monazite-type SrSeO4, structure relaxed at the r²SCAN level; B3LYP; calculated band gap: 6.17 eV
inverse spinel NiFe2O4 (space group Imma, orthorhombic); r2SCANh; calculated band gap: 2.01 eV
cubic spinel CdIn2O4, structure relaxed at the r²SCAN level; r2SCAN's gap plus its shift to 300 K, by r2SCAN's harmonic phonons, and in part a learned potential's expansion of a structure that it relaxed and DFT didn't; calculated band gap: 1.17 eV
Sr2Bi2O5 (space group Pnma, orthorhombic), structure relaxed at the r²SCAN level; r2SCANh; calculated band gap: 3.26 eV
Tl2TeI6 (space group P21/c), on the r2SCAN+rVV10 structure; evGW0; calculated band gap: 2.57 eV [lab value: optical gap 1.47 eV (optical)]
Na2Ta4O11 (space group R-3c), on the r2SCAN structure; an optimally tuned hybrid with spin-orbit coupling; calculated band gap: 5.52 eV [lab value: band gap 4.3 eV (powder)]
tetragonal BiOCl (space group P4/nmm, tetragonal), r2SCAN+rVV10 optimized structure; mBJ; calculated band gap: 3.63 eV [lab value: band gap 3.2 eV (indirect)]
orthorhombic ZnGeN2; B3LYP; calculated band gap: 3.44 eV [lab value: band gap 3.4 eV (vapor-liquid-solid grown, photoluminescence)]
BaHgS2 (space group Pmc21, orthorhombic), r2SCAN+rVV10 optimized structure; LC-ωPBE; calculated band gap: 6.57 eV
B4C (space group Cm, monoclinic), structure relaxed at the r²SCAN level; QSGW with the vertex; calculated band gap: 4.16 eV [lab value: B4C (R-3m): band gap 2.09 eV (boron carbide, exact stoichiometry not stated; later revised value)]
rutile MnF2 (space group P42/mnm), on the r2SCAN+U structure; PBEsol with its own U and V; calculated band gap: 3.90 eV [lab value: band gap 9.0 eV (rutile)]
EuCd2P2 (space group P-3m1, trigonal); vdW-DF3-opt2; calculated band gap: 0.00 eV [lab value: band gap 1.23 eV (4 K, infrared transmission edge)]